TaNbN₂ (P3m1), under 10 GPa by r2SCAN meta-GGA => cell volume per atom 12.6 Å³ per atom
Sc₂Ni₂SnTe (R3m), under 6 GPa by PET-OMat-S (machine-learned potential) => cell volume per atom 18.2 Å³ per atom
AgFeZr₂F₁₁ (C2/m) by PBE+U => cell volume per atom 15.6 Å³ per atom
Al4Sb2AsP (P-42m) by GGA-PBE => cell volume per atom 26.0 Å³ per atom
Cu₂AlGaO₄ (P312) by GGA-PBEsol => cell volume per atom 10.4 Å³ per atom
CdMg₄S₅ (R3m) by PET-MAD-S 1.6 (machine-learned potential) => cell volume per atom 23.2 Å³ per atom
CSi₃ (P4̄m2), under 6 GPa by PET-OMAD-S (machine-learned potential) => cell volume per atom 14.0 Å³ per atom
TiMoAl6 (P4/mmm) by DFT-LDA => cell volume per atom 14.5 Å³ per atom
NbNi (R-3m) by PET-OMat-S (machine-learned potential) => cell volume per atom 14.9 Å³ per atom
PbMgSSe (Pmm2) by GGA-PBEsol => cell volume per atom 24.9 Å³ per atom
CoAuAl (Pm), under 2.5 GPa by GGA-PBE => cell volume per atom 14.3 Å³ per atom
Cu₆S₄SeTe (P3m1) by PET-MAD-S 1.6 (machine-learned potential) => cell volume per atom 18.8 Å³ per atom
alpha-GeTe (R3m) by GGA-PBEsol => cell volume per atom 26.2 Å³ per atom [measured: GeTe (Fm-3m): volume 27.16 Å³/atom (diffraction)]
wurtzite GaAs (P63mc) by GGA-PBEsol => cell volume per atom 22.7 Å³ per atom [measured: GaAs (F-43m): volume 22.59 Å³/atom (diffraction)]
bct Sn (I4/mmm), started as Immm by MACE-MPA-0 (machine-learned potential) => cell volume per atom 27.4 Å³ per atom [measured: volume 29.51 Å³/atom (diffraction)]
WReS₂Se₂ (P6̄m2) by optB88-vdW => cell volume per atom 19.5 Å³ per atom